Crystal; Space group; System; Method; Remark; Result; expt.
Na4MgCu; No. 97; -; WC; -; volume 27.5 Å³/atom; -
SbTaC2; No. 160; -; r2SCAN+rVV10; -; formation energy 0.51 eV/atom; -
Cd3Zn3SeTe5; No. 8; -; PBE0@PBE; -; calculated smallest direct gap 1.828 eV; -
AgScSSe; No. 9; -; PBE; doubtful: it includes the strain energy of another functional's geometry; formation energy -1.05 eV/atom; -
LiSbSe2; No. 141; (100) plane strained biaxially by +1.5%, remaining dimensions unchanged; PET-OMat-S+D3(BJ) (machine-learned potential); -; "energy relative to the unstrained cell 3.625 meV/atom; mean in-plane stress, positive in tension 1.641 GPa"; -
ThRu2Si2; No. 139; -; PBEsol; -; "elastic constant C33 272.6 GPa; elastic constant C44 93.70 GPa; Poisson's ratio (Hill average) 0.281; longitudinal speed of sound in a polycrystal 5.618 km/s; transverse speed of sound in a polycrystal 3.103 km/s; elastic Debye temperature 401.0 K"; -
CsSnClI2; Pmmm; -; SevenNet-0 (machine-learned potential); -; volume 44.2 Å³/atom; -
GeBiScTe4; -; sheet; PBEsol; -; calculated smallest direct gap 0.909 eV; -
Ti2SSe3; -; sheet, on the lattice of Sn2SSe3; PBEsol; doubtful; electron effective mass 1.01 m_e; -
yttrium tantalate (YTaO4); No. 4; +2% (001) biaxial strain; revPBE; doubtful; hole mass (harmonic mean over directions) 2.286 m_e; -
δ-NbNi3; -; -2% (001) biaxial strain; PBE; -; volume 12.1 Å³/atom; unstrained NbNi3 (Pmmn): volume 12.44 Å³/atom (diffraction)
MnGa2O4; Fd-3m; -3% uniaxial strain along [110]; PBEsol; -; electron effective mass 0.27 m_e; -
Hf2ZrGe2O10; No. 160; -; PBEsol; -; formation energy -2.59 eV/atom; -
Ce2TiO6; P-3m1; -; HSE06; -; calculated band gap 2.53 eV; -
CoPtNi2Si4; No. 6; -; PET-OMat-S (machine-learned potential); -; bulk modulus 174 GPa; -
rutile germania; -; -1% (001) biaxial strain; PET-OMat-S (machine-learned potential); -; volume 9.6 Å³/atom; unstrained GeO2 (P42/mnm): volume 9.26 Å³/atom (diffraction)
W6Mo; No. 69; uniaxially strained by +0.75% along [010]; EAM (force field); -; volume 15.9 Å³/atom; -
stannite-type Cu2CdSnTe4; -; -; LDA; -; volume 29.0 Å³/atom; -
magnesium phosphide (Mg3P2); No. 164; -; GW (G₀W₀@PBEsol); -; calculated band gap 1.80 eV; Mg3P2 (Ia-3): band gap 1.6 eV (approximate value)
1T-tin diselenide; No. 164; -; GW (G₀W₀@LDA); -; calculated band gap 0.73 eV; band gap 1.0 eV (CdI2 type (C6), indirect)
m-zirconium dioxide; -; uniaxially strained by +2% along [010]; PBEsol; -; "longest distance from O to its first shell of neighbours 2.262 Å; mean transverse strain -0.923 %"; -
VSiC2; P3m1; -; TPSS; doubtful: it includes the strain energy of another functional's geometry; formation energy -0.07 eV/atom; -
ZrTe; Fm-3m; -; revTPSS; doubtful; mean Fermi velocity 5.545 10⁵ m/s; -
cubic perovskite silver tantalate; -; +1.5% (001) biaxial strain; PBEsol; -; electron effective mass 0.32 m_e; -